Simulation summary

TiCrN2 [P4/mmm], (110) surface, 4.2 Å film; GGA-PBE; magnetization M 0.54 Bohr magnetons per atom
2H-Ge, (101̄1) surface, 17.1 Å film, hydrogen-capped; GGA-PBE; E_vac − E_CBM 3.96 eV
PbBrCl, two-dimensional structure; GGA-PBE; ionisation energy 7.12 eV
body-centered tetragonal In, (101) surface, 10.8 Å film; GGA-PBEsol; average nearest-neighbor distance 3.211 angstrom; height difference between the highest and lowest nuclei in the film 7.817 angstrom
Pb4SSe2Te, sheet; HSE06@PBE; computed band gap Eg 1.62 eV
WMoSe₄, two-dimensional structure; GGA-PBEsol; E_vac − E_CBM 5.02 eV
AlCu [P4/mmm, #123], (110) surface, 5.9 Å film; GGA-PBE; computed band gap Eg 0.00 eV; vs measured: bulk AlCu (C2/m): band gap = 0 eV (metallic, no gap)
pyrite-type SnO₂ [Pa3̄, #205]; MACE-MPA-0 (machine-learned potential); volume 11.4 Å3/atom; vs measured: SnO2 (P42/mnm): volume = 11.97 Å³/atom (diffraction)
Ag₂PdO₂ [Immm, #71], (010) surface, 11.4 Å film; r²SCAN; surface energy γ 0.94 J/m2
Co [Fm-3m], (001) surface, 8.7 Å film; RPBE; computed band gap Eg 0.00 eV; vs measured: bulk Co (A1, Fm-3m): band gap = 0 eV (metallic, no gap)
L12 TiRh₃; GGA-PBEsol; DOS near EF (about ±0.4 eV) 0.848 states/eV per atom
rutile IrO₂, Bi-on-Ir substitution, 1 in 8; GGA-PBEsol; DOS near EF (about ±0.4 eV) 0.500 states/eV per atom
Si₃Ge₅ [P4̄3m, #215]; PET-OMat-S (machine-learned potential); Hill-averaged shear modulus GH 50.64 GPa; VRH Young's modulus 122.0 GPa; alloy formation energy referenced to the Fd3̄m phases of germanium and silicon 22.01 meV/atom; Poisson's ratio (Voigt–Reuss–Hill average) 0.204; Vickers hardness predicted by an empirical model 7.647 GPa; polycrystalline longitudinal elastic wave velocity vl 5.732 km/s
Zr2TiN3 [Immm], (001) surface, 14.1 Å film; GGA-PBEsol; surface energy γ 2.90 J/m2
W2Mo2SSe7 [Cm], V substituting for Mo (site 2 of 2), 12.5% V; PBE+D3(BJ) (remark: doubtful); total magnetization of the cell 0.163 μ_B; maximum spin magnetic moment on a single atom 0.038 μ_B
Zr₃NbC₄ [R3̄m, #166], neutral missing C atom (next to 3 Nb and 3 Zr), 32-atom cell; GGA-PBEsol; DOS near EF (about ±0.4 eV) 0.260 states/eV per atom
Mg₂Fe₂Cl₂I₅Br, two-dimensional structure; GGA-PBEsol; ΔHf -0.92 eV per atom
HfSnS₄ [C2/m, #12], two-dimensional structure, 1 layer; GGA-PBE; computed min. direct gap 0.942 eV
InI [Cmcm, #63], (010) surface, 12.4 Å film; r²SCAN; E_vac − E_CBM 3.00 eV
4Ha-NbSe₂; rev-vdW-DF2 (remark: doubtful: it includes the strain energy of another functional's geometry); ΔHf -0.85 eV per atom
beta-Si₃N₄ [P6₃/m, #176], (0001) surface, 7.3 Å film; r²SCAN+D3(BJ); computed band gap Eg 2.29 eV; vs measured: bulk Si3N4 (amorphous): band gap = 5.0 eV (approximate value)
Sr4Te3Se [Pm-3m]; PBE0@PBE; computed band gap Eg 3.22 eV
Mn₂OS [R3̄m, #166]; DFT-LDA (remark: not the ground state); DOS near EF (about ±0.4 eV) 0.540 states/eV per atom; near-EF spin polarization 5.61 %; maximum spin magnetic moment on a single atom 4.127 μ_B
ZnS, (101̄0) thin film, about 10 Å thick, with Se for the outermost S; DFT-LDA; ionisation energy 5.80 eV
rock-salt PbTe, (001) surface, 9.7 Å film; LAK; E_vac − E_CBM 3.50 eV; vs measured: PbTe (Fm-3m): electron affinity = 4.6 eV (photoemission)
LiIr [P-6m2], (11-20) surface, 4.0 Å film; RPBE (remark: doubtful: it includes the strain energy of another functional's geometry); surface energy γ 1.76 J/m2
baddeleyite-type NbNO [P2₁/c, #14], (001) surface, 7.7 Å film; DFT-LDA; ionisation energy 6.77 eV
Al3Ni2 [R-3m], (10-11) surface, 9.5 Å film; AM05; electron work function 4.09 eV
TaNb₃N₄ [Imm2, #44]; GGA-PBE; DOS near EF (about ±0.2 eV) 0.193 states/eV per atom
NaMgBO₃ [C2/c, #15], neutral missing B atom, 36-atom cell; r²SCAN; average outward movement of the atoms coordinating the defect site -0.053 angstrom; maximum host-atom displacement 0.516 angstrom
Sr₃AsBr₃ [Pm3̄m, #221]; HSEsol; computed largest energy gap near the Fermi level 2.221 eV; computed occupied-unoccupied gap 2.221 eV
Li₄Mg₃Cd [R3̄m, #166], Cu-on-Mg substitution (8-fold site), 1 in 12; DFT-LDA; DOS near EF (about ±0.4 eV) 0.362 states/eV per atom